formula  space group  system  functional  remark  volume per atom [Å3/atom]  measured
Co₇PtPd₆  #123  under 8 GPa pressure  MACE-MPA-0 (machine-learned potential)  -  12.9  -
Y₂TaNbO₈  #5  -2.4% axial strain in the [100] direction  PBEsol  -  12.0  -
Ta₄VCr₂N₇  #12  -  PBEsol  doubtful  9.7  -
GaAlAs₂  #8  +1.5% axial strain in the [100] direction  CHGNet 0.3.0 (machine-learned potential)  -  23.7  -
Sr₃NbHf₂O₉  #123  -  PBE  -  13.9  -
Cu₂InAlO₄  #164  -  MACE-MPA-0 (machine-learned potential)  -  12.3  -
MgHgZnTe₃  #8  -  PBEsol  -  31.8  -
PdNiSi  #216  -  LDA  -  13.7  -
HfWN2  P-6m2  +3% uniaxial strain along [1-100]  PBEsol  -  10.9  -
HfZrMoN₃  #156  -  r²SCAN  -  11.2  -
CsCl-type CoGa  -  -  LDA  -  11.1  volume 11.92 Å³/atom (diffraction)
MgZn₅O₆  #8  -  LDA  -  11.6  -
Mo₃VS₈  #25  -0.5% equibiaxial strain in (010)  PBE+D3(BJ)  -  16.8  -
Hg₂SSe  #115  +0.5% axial strain in the [001] direction  PET-MAD-S 1.6 (machine-learned potential)  -  27.9  -
SrSnHf₂O₆  #123  -  PBEsol  doubtful  13.9  -
SrBaTi₂O₆  #123  -  rigid-ion Morse (force field)  -  12.4  -